Simulation summary

We ran PBEsol on PbSnSSe (space group Pmm2) and found that its arithmetic mean of the Voigt and Reuss shear moduli is 24.56 GPa, its Hill Young's modulus E_H is 62.83 GPa, its Hill-averaged Poisson ratio is 0.279, its longitudinal sound speed in the polycrystalline material is 3.424 km/s, its v_t (polycrystal) is 1.896 km/s and its Debye temperature derived from elastic moduli is 210.8 K. When the yttrium scandium gallium nitride Y3Sc2Ga2N7 (space group R-3m) is calculated with r2SCAN+D3(BJ)-ATM, the ΔE_f is -1.48 eV atom⁻¹. When 3R-molybdenum diselenide (+1.5% uniaxial deformation along [11-20]) is calculated with MGGAC, the computed E_g^dir is 1.460 eV. In the lab, unstrained MoSe2 (P63/mmc) shows a smallest direct gap of 1.54 eV (spectroscopic ellipsometry). When intermetallic CuYIn (space group P63/mmc) is calculated with PET-OMAD-S (machine-learned potential) (remark: without LO-TO splitting), the top zone-centre optical mode is 190 cm⁻¹. We ran HSE06 on Zr2Se (space group P-3m1) (on the lattice of Zr2S) and found that its computed band gap is 0.00 eV. We ran WC on Ba2SF2 (space group P-3m1) (same cell size and shape as Sr2SF2) and found that its computed E_g^dir is 3.416 eV. We ran HSE06 on YScGe2O7 (space group C2) and found that its minimum optical phonon frequency ω_min at the Γ point (imaginary modes negative) is 98.45 cm⁻¹. When Cs3RbTe2 (space group P-4m2) (-0.75% biaxial strain in the (001) plane) is calculated with HSE06, the minimum optical phonon frequency ω_min at the Γ point (imaginary modes negative) is 36.93 cm⁻¹. When the scandium titanium nitride Sc2TiN3 (space group Immm) is calculated with MACE-MPA-0 (machine-learned potential), the cell volume per atom is 10.8 Å³ per atom. When In2Al3P4Sb (space group R3m) is calculated with r2SCAN, the ΔE_f is -0.45 eV atom⁻¹. We ran HSE06 on Y2ZnIn (space group P4/mmm) and found that its computed band gap is 0.00 eV. When the indium aluminum phosphide InAl3P4 (space group P3m1) (shear strain of +4.5% between the [0001] and [1-100] directions) is calculated with PBEsol, the computed band gap is 1.32 eV. When Ga3Al2PSb4 (space group R3m) is calculated with HISS (remark: doubtful), the computed E_g^dir is 0.359 eV. When Sn2GeSi (space group P3m1) ((11-20) in-plane biaxial strain of +1.5%) is calculated with GFN1-xTB (tight binding), the cell volume per atom is 27.9 Å³ per atom. When the magnesium gold zinc selenide MgAuZn2Se4 (space group I-42m) ((001) in-plane biaxial strain of +2.4%) is calculated with BLYP, the cell volume per atom is 27.5 Å³ per atom. We ran LDA on Ag2Ga2GeO6 (space group C2/m) (under 3 GPa) and found that its computed E_g^dir is 1.066 eV.